HSE06 hybrid DFT gives tetragonal Al₂AsSb (P-4m2, no. 115) (-1.2% uniaxial strain along [001]) a computed energy gap of 1.4 eV.
DFT (PBEsol) gives rutile RuO₂ (+3% biaxial strain in the (001) plane) a DOS within ~0.2 eV of E_F of 0.756 states/eV per atom, a direction-averaged ω_p of 3.621 eV, an unscreened plasma energy in the basal plane of 3.645 eV, a Drude ħω_p (c-axis component) of 3.572 eV, a ρ_0λ averaged over transport directions of 10.71 10⁻¹⁶ Ω m² and a resistivity–mean free path product in the basal plane of 10.98 10⁻¹⁶ Ω m². Measurements on RuO2 (P42/mnm) find a plasma energy of 3.16 eV (in the basal plane, for light polarised along a, at 10 K and at room temperature, from optical reflectivity, on a single crystal). Measurements on unstrained RuO2 (P42/mnm) find a plasma energy of 5.22 eV (Drude term of Drude-Lorentz fit, bulk).